Simulation summary

Calculations on Nb1 Ni1 Si1 [F4̄3m] (at 6 GPa) with revPBE (remark: without LO-TO splitting) yield a highest zone-center phonon frequency of 314 cm⁻¹. With GFN1-xTB (tight binding), we obtain for Al4 As3 P1 [Pmm2] (remark: without LO-TO splitting) a highest zone-center phonon frequency of 404 cm⁻¹. Calculations on Hf1 O5 W1 [Pmma] (at 10 GPa) with r²SCAN (remark: without LO-TO splitting) yield a highest zone-center phonon frequency of 1041 cm⁻¹. Calculations on ScZnTlC2 [P-4m2] with MACE-MPA-0 (machine-learned potential) (remark: without LO-TO splitting) yield a highest zone-center phonon frequency of 430 cm⁻¹. With GFN1-xTB (tight binding), we obtain for O8 Ti3 Zr1 [P2] (remark: without LO-TO splitting) a highest zone-center phonon frequency of 698 cm⁻¹. Calculations on Ga1 In1 Te2 [R3m] with PBE+D3(BJ) (remark: without LO-TO splitting) yield a highest zone-center phonon frequency of 242 cm⁻¹. With GGA-PBEsol, we obtain for Li₂CaGeO₄ (lithium calcium germanate) [I4̄2m] (remark: without LO-TO splitting) a highest zone-center phonon frequency of 702 cm⁻¹. Calculations on Al2 N1 P1 [P3m1] (+2.25% shear strain between [0001] and [1-100]) with PET-OMat-S (machine-learned potential) (remark: without LO-TO splitting) yield a highest zone-center phonon frequency of 626 cm⁻¹. Calculations on CdCl2-type nickelous chloride (+1% biaxial strain in the (0001) plane) with rev-vdW-DF2 (remark: without LO-TO splitting) yield a highest zone-center phonon frequency of 259 cm⁻¹. With LAK, we obtain for hexagonal diamond elemental silicon (+1% biaxial strain in the (10-10) plane, other dimensions held) (remark: without LO-TO splitting) a highest zone-center phonon frequency of 515 cm⁻¹. As measured, unstrained Si (4-layer polytype, P63/mmc) has a highest zone-centre phonon of 516 cm⁻¹ (powder, Raman at room temperature). With MACE-MPA-0 (machine-learned potential), we obtain for a 2D slab of TaSe₂ (tantalum(IV) selenide) (remark: without LO-TO splitting) a highest zone-center phonon frequency of 235 cm⁻¹. With GGA-PBEsol, we obtain for Fe1 H6 Mg1 Sr1 [F4̄3m] (on the lattice of CaMgFeH6) (remark: without LO-TO splitting) a highest zone-center phonon frequency of 1797 cm⁻¹. Calculations on Al1 As2 In2 Sb1 [P3m1] (-2.4% biaxial strain in the (0001) plane, other dimensions held) with GGA-PBEsol (remark: without LO-TO splitting) yield a highest zone-center phonon frequency of 351 cm⁻¹. Calculations on Ga2Al2Se3S [P3m1] (at 1.5 GPa) with PBE+D3(BJ) (remark: without LO-TO splitting) yield a highest zone-center phonon frequency of 477 cm⁻¹. With r²SCAN, we obtain for SnGeSi6 [R3m] (remark: without LO-TO splitting) a highest zone-center phonon frequency of 482 cm⁻¹. Calculations on CuPt-ordered GaAlAs₂ (+1.5% uniaxial strain along [0001]) with LDA (remark: without LO-TO splitting) yield a highest zone-center phonon frequency of 362 cm⁻¹.